## YSc2InN4 (P4/mmm), +2% biaxial strain in the (001) plane
SOGGA results
remark: without LO-TO splitting
ω$_{max}$(Γ): 539 cm^-1

## Pb4ZnS4Se (R3m)
MACE-MPA-0 (machine-learned potential) results
remark: without LO-TO splitting
ω$_{max}$(Γ): 262 cm^-1

## Ba$_{2}$CdO$_{6}$W (I4/m, no. 87), at 2 GPa
DFT (r2SCAN) results
remark: without LO-TO splitting
ω$_{max}$(Γ): 843 cm^-1
lab value: Ba2CdO6W (Fm-3m) at ambient pressure: highest zone-centre phonon = 845 cm⁻¹ (powder, Raman)

## vacancy-ordered double perovskite cesium hexabromohafnate (Fm$\bar{3}$m, no. 225)
DFT (r2SCAN) results
remark: without LO-TO splitting
ω$_{max}$(Γ): 200 cm^-1

## AlPt$_{3}$ (Pm$\bar{3}$m, no. 221), uniaxial [111] strain of -2.25%
DFT (r2SCAN) results
remark: without LO-TO splitting
ω$_{max}$(Γ): 230 cm^-1

## diindium trioxide (In$_{2}$O$_{3}$) (P31c, no. 159)
DFT (PBEsol) results
remark: without LO-TO splitting
ω$_{max}$(Γ): 627 cm^-1
lab value: In2O3 (Ia-3): highest zone-centre phonon = 636 cm⁻¹ (at 10 K, by Raman spectroscopy, on a single crystal)

## AlGa$_{2}$P$_{3}$ (P3m1, no. 156)
hybrid DFT (HSE06) results
remark: without LO-TO splitting
ω$_{max}$(Γ): 473 cm^-1

## N$_{2}$O$_{2}$S$_{2}$Se (C2/c, no. 15), at 0.5 GPa
HSE06+D3(BJ) results
remark: without LO-TO splitting
ω$_{max}$(Γ): 1273 cm^-1